Computed values

Compound; Space group; Case; Method; Remark; Result; measured
HfZr2TiN4; Pmm2; -; rSCAN; -; mean density of states in a window of roughly ±0.2 eV centred on E_F 0.350 states/eV per atom; -
Ag4Cd2CS2; P4/mmm; at 1.5 GPa; PBE; -; volume per atom 17.8 Å³ per atom; -
AuAlSe2; Pmn21; -2.4% axial strain in the [100] direction; PBE+D3(BJ); -; volume per atom 23.3 Å³ per atom; -
KTaO3; Pm-3m; under biaxial strain of -2.4% in the (001) plane; SCAN; doubtful; directionally averaged hole effective mass (harmonic mean) 1.431 m0; -
rock-salt AlSb; -; -; SevenNet-0 (machine-learned potential); -; heat of formation -0.01 eV per atom; AlSb (F-43m): formation enthalpy = -50.2 kJ/mol
Fe4N; P-43m; -; PET-OMat-S (machine-learned potential); -; volume per atom 10.9 Å³ per atom; volume = 10.89 Å³/atom (diffraction)
RbGaH4; I-4m2; +3% shear, axes [001] and [110]; MACE-MPA-0 (machine-learned potential); -; "strain energy E_s -1.019 meV atom⁻¹; tangential stress -0.446 GPa"; -
GaAlP2; P3m1; P3m1 order with 12% unlike pairs; PBE; -; energy difference ΔE with respect to the P3m1 arrangement having 38% dissimilar-atom pairs -1.062 meV atom⁻¹; -